When Zr3GeO8 (Cmmm) is calculated with MACE-MPA-0 (machine-learned potential), the mean atomic volume is 12.4 Å³ per atom. In the lab, Zr3GeO8 (I-42m) shows a volume of 10.91 Å³/atom (diffraction).
We ran r2SCAN meta-GGA on Be2Sc (Fd-3m) (at 9 GPa) and found that its mean atomic volume is 11.8 Å³ per atom.
We ran WC on NaCl-type lanthanum monotelluride (+0.75% (110) biaxial strain) and found that its mean atomic volume is 33.3 Å³ per atom. Experiment gives unstrained LaTe (Fm-3m) a volume of 32.91 Å³/atom (diffraction).
We ran DFT-LDA on PBr$_{3}$ (phosphorus(III) bromide) (P6$_{3}$) and found that its mean atomic volume is 26.3 Å³ per atom.
We ran vdW-DF-C09 on Ru2Cl3Br3 (Amm2) (+1% uniaxial strain along [100]) and found that its mean atomic volume is 22.5 Å³ per atom.
When NaCl-type yttrium monoarsenide is calculated with DFT-LDA, the mean atomic volume is 23.0 Å³ per atom. Experiment gives YAs (Fm-3m) a volume of 24.21 Å³/atom (diffraction).
We ran PET-OMat-S (machine-learned potential) on Hf$_{2}$CoNiSi$_{2}$ (R3m) and found that its mean atomic volume is 16.1 Å³ per atom.
We ran GGA-PBE on Ga$_{4}$Al$_{2}$N$_{5}$P (P3m1) (+2.4% (0001) biaxial strain) and found that its mean atomic volume is 13.1 Å³ per atom.
We ran GGA-PBEsol on Ge$_{7}$Si$_{5}$ (C2) and found that its mean atomic volume is 21.5 Å³ per atom.
When Ge$_{5}$SiN$_{8}$ (F-43m) ([111] axis strained uniaxially by +4.5%) is calculated with PET-OMat-S (machine-learned potential), the mean atomic volume is 10.3 Å³ per atom.
We ran r2SCAN meta-GGA on W$_{3}$Ge$_{2}$Si$_{4}$ (Cm) and found that its mean atomic volume is 14.0 Å³ per atom.
We ran MACE-MPA-0 (machine-learned potential) on NbWCo$_{4}$ (F-43m) ([001] axis strained uniaxially by -3%) and found that its mean atomic volume is 12.3 Å³ per atom.
We ran DFT-LDA on cubic perovskite potassium trifluoronickelate (Pm-3m) and found that its mean atomic volume is 11.8 Å³ per atom.
When ScAu$_{2}$FeO$_{4}$ (C2/m) (-1% (001) biaxial strain) is calculated with GGA-PBE, the mean atomic volume is 13.3 Å³ per atom.
We ran GGA-PBE on Sc$_{3}$GaO$_{6}$ (R3) and found that its mean atomic volume is 11.4 Å³ per atom.
When ZrSiO$_{4}$ (zirconium(IV) silicate) (P-4m2) is calculated with GGA-PBEsol, the mean atomic volume is 10.0 Å³ per atom. Experiment gives ZrSiO4 (I41/amd) a volume of 10.94 Å³/atom (diffraction).
When body-centered cubic elemental tantalum (+2% (001) biaxial strain) is calculated with GGA-PBEsol, the mean atomic volume is 17.9 Å³ per atom. Measurements on unstrained Ta (Im-3m) find a volume of 18.06 Å³/atom (diffraction).
We ran GFN1-xTB (tight binding) on InGa$_{2}$P$_{3}$ (P3m1) and found that its mean atomic volume is 23.5 Å³ per atom.
When MoNbS$_{4}$ (P-6m2) is calculated with DFT-LDA, the mean atomic volume is 17.5 Å³ per atom.
We ran GGA-PBEsol on Cd$_{2}$SSe (P3m1) and found that its mean atomic volume is 26.5 Å³ per atom.
We ran DFT-LDA on MgPbS$_{2}$ (P4/mmm) and found that its mean atomic volume is 22.1 Å³ per atom.
When EuNi4P2 (P42/mnm) is calculated with PBE+U, the mean atomic volume is 13.5 Å³ per atom.
We ran GGA-PBE on C15 LuRh2 (Fd-3m) and found that its mean atomic volume is 17.5 Å³ per atom. In experiments on it, the volume is 16.58 Å³/atom (diffraction).
We ran PBE+D3(BJ) on Al$_{3}$B$_{5}$Sb$_{8}$ (P3m1) and found that its mean atomic volume is 20.3 Å³ per atom.
When Al$_{4}$PAs$_{2}$Sb (Pmm2) is calculated with GFN1-xTB (tight binding), the mean atomic volume is 22.3 Å³ per atom.
We ran r2SCAN meta-GGA on RhHgPb$_{4}$ (I422) ([100] axis strained uniaxially by +0.75%) and found that its mean atomic volume is 25.5 Å³ per atom.
We ran PET-OMat-S (machine-learned potential) on AlRu (R-3m) and found that its mean atomic volume is 14.2 Å³ per atom. Experiment gives AlRu (Pm-3m) a volume of 13.39 Å³/atom (diffraction).
When WMoS$_{2}$Se$_{2}$ (P3m1) (+0.75% (0001) biaxial strain) is calculated with PBE+D3(BJ), the mean atomic volume is 18.7 Å³ per atom.
We ran optB88-vdW on Cs$_{4}$GaNbBr$_{12}$ (R-3m) and found that its mean atomic volume is 34.5 Å³ per atom.
When PdNi$_{3}$Ge$_{2}$Si$_{2}$ (Pm) (+2.4% (100) biaxial strain) is calculated with PET-OMat-S (machine-learned potential), the mean atomic volume is 13.9 Å³ per atom.
When cubic boron monophosphide (-3% (001) biaxial strain) is calculated with MACE-MPA-0 (machine-learned potential), the mean atomic volume is 11.3 Å³ per atom. When unstrained BP (F-43m) is measured, the volume is 11.68 Å³/atom (diffraction).
When Si$_{3}$C$_{2}$Ge (Cmc2$_{1}$) is calculated with PET-OMAD-S (machine-learned potential), the mean atomic volume is 13.1 Å³ per atom.